formula & space group & system & expt. & functional & absolute Raman efficiency of the dominant line in the 120–400 cm⁻¹ window [10⁻⁹ per cm and steradian] & combined scattering efficiency of all Raman peaks from 120 to 400 cm⁻¹ (longitudinal optical phonons omitted) [10⁻⁹ per cm and steradian] & area of the most intense Raman band in the 120–400 cm⁻¹ range as a percentage of the full-spectrum area [%] & highest Γ-point phonon frequency without LO–TO splitting [cm^-1] \\
\hline
Y2Mo3O12 & #167 & window: 120 400 & - & DFT (r2SCAN) & 44.5 & 183.2 & 7 & 988 \\
CaV2O6 & #147 & window: 120 400 & CaV2O6 (C2/m): highest zone-centre phonon = 958 cm⁻¹ (powder, Raman spectroscopy) & DFT (r2SCAN) & 349.3 & 1427.9 & 14 & 1021 \\
SeO2 & #176 & window: 120 400 & - & r²SCAN+rVV10 & 304.6 & 876.7 & 14 & 955 \\